Computed values

With rev-vdW-DF2, we obtain for hexagonal boron nitride a conduction-band effective mass of 0.52 m_0.
With EAM (force field), we obtain for Pt5Ni4Cu [P4/mmm] a mean atomic volume of 12.6 Å^3/atom.
Calculations on the calcium gold silicide CaAu5Si2 [No. 71] (-0.5% axial strain in the [010] direction) with r2SCAN yield a maximum first-shell bond length around calcium of 3.857 angstrom and a mean ε_trans of 0.206 %.
With rev-vdW-DF2, we obtain for In6SSe5 [No. 156] a Hill-averaged shear modulus GH of 14.41 GPa, an aggregate Young's modulus Y (VRH) of 36.57 GPa, a C11 of 63.15 GPa, a C12 of 20.39 GPa and a C13 of 13.18 GPa.
Calculations on PtAg3Cu4 [Pmm2] with EAM (force field) yield a min. optical phonon freq. at Γ (imag. as negative) of 82.36 cm^-1.
With MS1, we obtain for CrB-type scandium monosilicide [No. 63] (at 2 GPa) a mean atomic volume of 18.0 Å^3/atom.
With r2SCAN, we obtain for the rubidium magnesium arsenide RbMg4As3 [No. 123] a mh* (harmonic average over directions) of 0.754 m_0.
With r²SCAN+SOC, we obtain for the europium magnesium antimonide EuMgSb [No. 139] a calculated bandgap energy of 0.00 eV.
With r2SCAN, we obtain for the zirconium vanadium nitride Zr3VN [No. 12] an E_f of -0.70 eV/atom.
With HSE06@PBE, we obtain for GeSi13 [Cm] a calculated bandgap energy of 1.11 eV.
Calculations on L12 LuPd3 with SCAN yield a calculated bandgap energy of 0.00 eV. Experimentally, it has a band gap of 0 eV (a metal, no gap).
With MACE-MPA-0+D3(BJ) (machine-learned potential), we obtain for Au2CdSe4Si [No. 31] a min. optical phonon freq. at Γ (imag. as negative) of 24.25 cm^-1.